First-principles data

Q: What does PBEsol give for the (110) surface of zinc-blende BP [F-43m] (9.6 Å film)?
A: The theoretical Eg (direct) is 1.439 eV.
When BP (F-43m) is measured, the smallest direct gap is 4.25 eV (film, photo- and electroreflectance).

Task: estimate the r2SCAN+SOC result for the (100) BaAg2GaGe surface [P4/nmm] (9.1 Å thick layer).
Answer: work function Φ 3.6 eV